Experimentally, SnCu3 (Pmmn) has a formation enthalpy of -32.8 kJ/mol (orthorhombic Cu3Ti type). PET-OMAD-S (machine-learned potential) gives epsilon-SnCu₃ in #59 a formation enthalpy of -0.02 eV/atom. PBEsol predicts that the (001) surface of orthorhombic BaCl2 in Pnma (14.0 Å film) has an average nearest-neighbor distance of 3.043 angstrom, a distance between the top and bottom atomic planes of the slab of 12.57 angstrom and a min. internuclear distance of 3.006 angstrom. r2SCAN predicts that the L12 cerium trialuminide (111) surface (slab thickness = 9.9 Å) (remark: doubtful) has a density of states N(E) averaged over approximately E_F ± 0.2 eV of 1.331 states/eV per atom. When LaN (Fm-3m) is measured, the volume is 18.30 Å³/atom (diffraction). optB88-vdW gives LaN (lanthanum mononitride) in #225 an atomic volume of 18.9 Å3/atom.